DFT results

TiVGe (P4/nmm) was studied in r²SCAN, where its volume equals 15 Å^3/atom. KLiZnTe2 (I-4m2) was studied in GGA-PBEsol, where its arithmetic mean of the Voigt and Reuss shear moduli equals 11.55 GPa, its Young's modulus (Voigt–Reuss–Hill average) equals 29.93 GPa, its elastic constant C11 equals 58.11 GPa, its elastic constant C12 equals 7.66 GPa and its elastic constant C13 equals 12.44 GPa. Zr3TiBi2P2 (P3m1, #156) was studied in r²SCAN (remark: without LO-TO splitting), where its maximum zone-center phonon frequency (no LO-TO splitting) equals 376 cm⁻¹. Rb2SeCl4IBr (I4mm) was studied in PET-OMat-S+D3(BJ) (machine-learned potential) (remark: doubtful: the cell and its end members may not have kept one structure), where its mixing enthalpy with respect to I4/mmm Rb2SeCl4Br2 and I4/mmm Rb2SeCl4I2 equals 3.291 meV per atom. Within HSE, ordered Zr0.5Ti1.5Ge (I4mm, #107) (remark: without LO-TO splitting) is found to have a maximum zone-center phonon frequency (no LO-TO splitting) of 342 cm⁻¹. Within HSE, Sc2TeSe3 (Cm) is found to have a volume of 23 Å^3/atom. Experimentally, ZrS2 (1T, P-3m1) at ambient pressure has a band gap of 1.7 eV. Within HSEsol, ZrS2 (R-3m) (at 1.5 GPa) is found to have a calculated Eg of 1.2 eV. Ag2Al2TeSe3 (Pm, #6) was studied in r²SCAN, where its volume equals 27 Å^3/atom. Within DFT-LDA, LiZrSe2 (P-3m1, #164) is found to have a volume of 19 Å^3/atom. MgSn5 (P-62m, #189) was studied in LDA (VWN), where its density of electronic states g(E) within roughly 0.2 eV on either side of the Fermi level equals 0.521 states/eV per atom. Al3PO7 (R3m, #160) was studied in DFT-LDA, where its hole effective mass mh* harmonically averaged over directions equals 2.627 m_0. K2Sn2PSb (P3m1, #156) was studied in GGA-PBEsol, where its bulk modulus B0 equals 26 GPa. Within HSE, Sr2CaSnSe4 (P2/m, #10) is found to have a calculated Eg of 2.4 eV. Within HSE06+BSE, MgB2GeN4 (I-42m, #121) (at 4 GPa) is found to have an index of refraction at 589 nm (excitons included) of 2.306. Ga2Sb4N3As3 (Pmm2, #25) was studied in r²SCAN, where its heat of formation equals 0.4 eV/atom. AuHg2AlS4 (I-42m) was studied in HSE (remark: without LO-TO splitting), where its maximum zone-center phonon frequency (no LO-TO splitting) equals 416 cm⁻¹. Ba2Sn3O8 (C2/m, #12) ((001) biaxial strain, ε = -1.5%) was studied in HSE, where its calculated minimum direct energy gap equals 4.527 eV, its strain energy per atom equals 3.183 meV per atom and its average in-plane normal stress (+ tensile, − compressive) equals -2.137 GPa. Ba2CaV2O8 (R-3m) was studied in r²SCAN, where its volume equals 15 Å^3/atom. Cs2SnCl4Br2 (I4/mmm, #139) was studied in DFT-LDA (remark: without LO-TO splitting), where its maximum zone-center phonon frequency (no LO-TO splitting) equals 284 cm⁻¹. W3TiN4 (P3m1, #156) was studied in GGA-PBEsol, where its heat of formation equals -0.5 eV/atom. Cu2Al2SeS3 (C2, #5) was studied in r²SCAN+D3(BJ)-ATM, where its calculated Eg equals 2.1 eV. Ca2Rh3Sb (R-3m, #166) was studied in r²SCAN, where its density of electronic states g(E) within roughly 0.2 eV on either side of the Fermi level equals 0.529 states/eV per atom, its ħω_p (directional average) equals 3.516 eV, its unscreened plasma energy in the basal plane equals 3.206 eV, its free-carrier plasma energy in the c direction equals 4.067 eV, its bulk resistivity × MFP, directional mean equals 18.02 10⁻¹⁶ Ω m² and its product of resistivity and electron mean free path in the ab plane equals 19.48 10⁻¹⁶ Ω m². Ta2MoCO2 (Pm) (on the lattice of Ta2MoCN2) was studied in PBEsol+DMFT, where its calculated Eg equals 0.0 eV. Within HSE, Ba2InGa3 (Cm) is found to have a calculated Eg of 0.0 eV.